Computed values

Ti3Te4 (titanium telluride) [C2/m] was studied in r2SCAN-L, where its density of states within about 0.2 eV of the Fermi level equals 0.943 states/eV per atom.
C10H10AuN2Te8 [P-1] was studied in rVV10, where its lowest optical phonon at the zone centre (negative if imaginary) equals 14.62 cm⁻¹.
Within TM, NbMnGaC (niobium manganese gallium carbide) [P-6m2] (remark: doubtful: it includes the strain energy of another functional's geometry) is found to have a formation energy of -0.37 eV/atom.
Within hybrid DFT (HSE06), CdSb4Te7 [P-3m1] (remark: doubtful: it includes the strain energy of another functional's geometry) is found to have a formation energy of -0.17 eV/atom.
Within OFR2, CeGa intermetallic [R-3m] is found to have a volume of 20.8 Å³/atom.
BaPbO2 (barium lead oxide) [P4/mmm] (constrained to the BaCaO2 lattice) was studied in DFT-PBEsol, where its elastic constant C33 equals 228.5 GPa, its elastic constant C44 equals 30.86 GPa, its Poisson's ratio (Hill average) equals 0.338, its longitudinal speed of sound in a polycrystal equals 4.505 km/s, its transverse speed of sound in a polycrystal equals 2.226 km/s and its elastic Debye temperature equals 286.0 K.
Within SOGGA, ZnSiO3 [Amm2] (constrained to the ZnGeO3 lattice) is found to have an elastic Debye temperature of 466.3 K.
Within r2SCAN+SOC, Ba2OsP2 (barium osmium phosphide) [I4/mmm] (at 4 gigapascals) is found to have a density of states within about 0.2 eV of the Fermi level of 0.413 states/eV per atom, a largest spin moment on one atom of 0.367 μB and a largest orbital moment on one atom, in size of 0.232 μB.
Within DFT (r2SCAN), Cs2InBiI6 [R-3] is found to have a formation energy of -1.20 eV/atom.
BaAs2O6 [C2/c] was studied in hybrid DFT (HSE06), where its theoretical band gap equals 5.01 eV.
KTlCl4 (potassium thallium chloride) [I41/a] ((100) biaxial strain, ε = +3%) was studied in HSE12, where its theoretical band gap equals 4.23 eV.
BaCaHgAs2 (barium calcium mercury arsenide) [Cmc21] was studied in DFT-PBEsol, where its theoretical band gap equals 0.22 eV.
CoIn2Si2 (cobalt indium silicide) [C2/m] was studied in DFT (LDA), where its theoretical band gap equals 0.00 eV.
MgAgCl3 [P-31m] was studied in PET-OMAD-S (machine-learned potential) (remark: without LO-TO splitting), where its highest zone-center phonon equals 301 cm-1.
TaZnPd6 intermetallic [P-6m2] was studied in DFT (r2SCAN), where its volume equals 14.9 Å³/atom.
CuAl3As2S2 [P-4m2] was studied in hybrid DFT (HSE06) (remark: doubtful), where its electron effective mass equals 0.30 m_e.
Within hybrid DFT (HSE06), Cs3GeSb3 [Cm] (constrained to the Cs3PbSb3 lattice) is found to have a theoretical band gap of 0.20 eV.
Within DFT (LDA), Re2GaC (rhenium gallium carbide) [C2/m] (remark: doubtful: it includes the strain energy of another functional's geometry) is found to have an energy relative to the P63/mmc structure of -19.90 meV/atom.
Within HSE06+BSE, HgCN2 [P21/c] is found to have a binding energy of the lowest direct exciton of 0.508 eV and a refractive index at 589 nm with excitons of 2.333.
Within DFT (r2SCAN), LaAu intermetallic [P63/mmc] is found to have a density of 9.177 g/cm³, a mean distance to the nearest neighbour of 3.121 Å, a lattice constant a of 4.407 Å, a lattice constant c of 7.227 Å and a mean distance from the Au site to its 8 nearest neighbours of 3.244 Å.
RbVBr3 (rubidium vanadium bromide) [P63/mmc] (-0.75% uniaxial deformation along [1-100]) was studied in DFT (r2SCAN), where its volume equals 30.9 Å³/atom. Experiment gives unstrained RbVBr3 (P63/mmc) a volume of 29.85 Å³/atom (diffraction).
Within SevenNet-0+D3(BJ) (machine-learned potential), PbP2O6F2 [P-3] (remark: doubtful: it relaxed to a cell whose proportions differ from the given one's by over 8%) is found to have a lowest optical phonon at the zone centre (negative if imaginary) of 78.16 cm⁻¹.
Hg2ZnSeTe2 [P3m1] (at 6 gigapascals) was studied in DFT (r2SCAN) (remark: doubtful: two programs disagree under PBEsol), where its extinction coefficient at 589 nm equals 0.840.
Within DFT (r2SCAN), MnNi10 intermetallic [C2/m] is found to have a magnetic moment of 0.94 μB/atom.
Heusler Ni2CuSn was studied in DFT (r2SCAN) (remark: without LO-TO splitting), where its highest zone-center phonon equals 228 cm-1.
Within DFT-PBEsol, ordered Sn3Te0.5Se0.5 [Pmm2] is found to have a lattice constant a of 4.322 Å, a lattice constant b of 6.017 Å, a lattice constant c of 17.01 Å, a density of 6.898 g/cm³, a mean distance to the nearest neighbour of 2.988 Å and a shortest distance from Sn to its first shell of neighbours of 2.928 Å.
Within DFT (r2SCAN), GeCO4 [I-4] is found to have a theoretical band gap of 5.34 eV.
Within hybrid DFT (HSE06), NdRh2Cd [Pmma] is found to have a density of states within about 0.2 eV of the Fermi level of 0.493 states/eV per atom.
GdMgAsO [P4/nmm] was studied in MACE-MPA-0 (machine-learned potential), where its volume equals 18.9 Å³/atom.
Mn3Cu2Ag3 [Immm] was studied in DFT (r2SCAN), where its formation energy equals 0.07 eV/atom.
Within MS0, MgBeSi2P4 [I-4] is found to have a hole mass (harmonic mean over directions) of 0.449 m_e.
Within HSE06+BSE, N [C2221] (at 2 GPa) is found to have a median energy of the optical transitions of 12.71 eV.